r2SCAN+rVV10 run on AgTcCl6 (P-1) finished: mass density = 3.88 g cm⁻³, cohesion energy = 3.07 eV per atom, total density of states (TDOS) at EF = 0.484 per eV per atom
HSE run on K3BSe3 (R3m, No. 160) finished: theoretical band gap = 2.80 eV
r2SCAN+U run on ZrVO3(PO4) (R3) finished: E_form = -2.88 eV per atom
r²SCAN run on NaPb2PdF11 (P1, No. 1) finished: maximum on-site magnetic moment = 1.37 Bohr magnetons, magnetisation μ0M = 0.00 T, energy change from FM to the most stable non-FM ordering = -21 meV per magnetic atom
HSE run on Cs2AgF6 (I4/mmm) finished: theoretical smallest direct gap = 2.16 eV
r²SCAN run on K5Nb(CN)8 (I-4, No. 82) finished: V/N = 17.5 Å^3/atom; vs lab value: volume 17.67 Å³/atom (diffraction)
r²SCAN run on Ni3InAlSe2 (R-3m) (remark: the magnetic order is undecided) finished: magnetic moment per atom = 0.04 μB/atom
GGA-PBE run on Na2EuPt2 (P-3m1) finished: theoretical band gap = 0.00 eV